Computed values

DFT-r2SCAN run on B2 TiRu, (110) slab, 6.5 Å slab finished: E_surf = 2.82 J/m^2
r2SCAN+D3(BJ) run on NaCl-type tin monoarsenide finished: N(E) within ~0.2 eV of EF = 0.297 states/eV per atom, mean carrier speed at the Fermi energy = 15.49 10⁵ m/s
DFT-PBEsol run on ordered Ta₀.₅Nb₀.₅AsP [Cm, No. 8] finished: E_form = -0.65 eV per atom
DFT-PBE run on ordered Sn₀.₂₅Si₀.₂₅Ge₀.₅ [I-42d, No. 122], (110) slab, film thickness: 6.3 Å, termination: H finished: film thickness t between the outermost non-hydrogen atom centers = 4.321 Å, smallest separation between two non-hydrogen atoms = 2.406 Å
DFT-r2SCAN run on Ga₂AlAsSb₂ [Imm2, No. 44] finished: theoretical bandgap energy = 0.55 eV
PET-OMAD-S (machine-learned potential) run on InGa₂P₃ [Imm2, No. 44], (100) slab, 7.9 Å slab finished: E_surf = 0.78 J/m^2
DFT-PBEsol run on TaGeSi [P3₂12, No. 153] finished: E_form = -0.42 eV per atom
DFT-PBEsol run on CrCo [P4/mmm, No. 123], (110) slab, 6.9 Å slab (remark: doubtful) finished: WF = 4.77 eV
DFT-PBE run on L12 Ni₃Pd, (111) slab, 4.2 Å slab finished: magnetic moment = 0.63 μB per atom
AM05 run on TaNb₃C₃ [R3m, No. 160], vanadium-for-tantalum substitution, 1 out of 4 (remark: doubtful: it includes the strain energy of another functional's geometry) finished: substitutional energy = 0.40 eV
DFT-PBEsol run on hafnium germanate (HfGeO₄) [I4₁/a, No. 88], neutral germanium vacancy, simulation box of 24 atoms finished: net spin magnetic moment per cell = 4 Bohr magnetons
DFT (LDA) run on BiCuSeO [P4/nmm, No. 129], neutral bismuth vacancy, simulation box of 32 atoms finished: average displacement of first-nearest-neighbor atoms away from the defect site = 0.173 Å, maximum displacement of a host atom from its unrelaxed position = 0.175 Å
DFT-PBEsol run on zirconium diphosphate (ZrP₂O₇) [Pa-3, No. 205] (remark: doubtful: it includes the strain energy of another functional's geometry) finished: E_form = -2.73 eV per atom
WC run on 1T-palladium ditelluride, (10-10) slab, 7.1 Å slab finished: theoretical bandgap energy = 0.00 eV; vs expt.: bulk PdTe2 (P-3m1): band gap = 0 eV (a metal, no gap)
DFT-PBEsol run on V₂Al₅ [P4/mbm, No. 127], (100) slab, 9.0 Å slab finished: E_surf = 2.10 J/m^2
PBE+D2 run on rock-salt scandium mononitride [Fm-3m, No. 225], (001) slab, 18.1 Å slab finished: WF = 3.60 eV